Computed values

- ordered PtGe0.5Si0.5 (#51): PET-OMat-S (machine-learned potential) formation energy -0.47 eV per atom
- ordered Sn0.25Ge0.75Se0.5Te0.5 (#6): optB88-vdW (remark: doubtful: it includes the strain energy of another functional's geometry) formation energy -0.21 eV per atom
- AlGaNSb (#25): PBEsol (remark: doubtful) formation energy -0.20 eV per atom
- BaSi (Cmcm): PBEsol formation energy -0.50 eV per atom [experiment: formation enthalpy = -100.2 kJ/mol (powder, Knudsen effusion vapour pressures)]
- Gd3MnB7 (Cmcm): PBE+U formation energy -0.51 eV per atom
- ordered PbS0.25Se0.75 (#25), Pm before optimization: r2SCAN+rVV10 formation energy -0.68 eV per atom
- Ni3Ag3Sn2 (Pm): PBEsol formation energy -0.01 eV per atom
- Al2O6SrTi (#123): PBEsol formation energy -2.67 eV per atom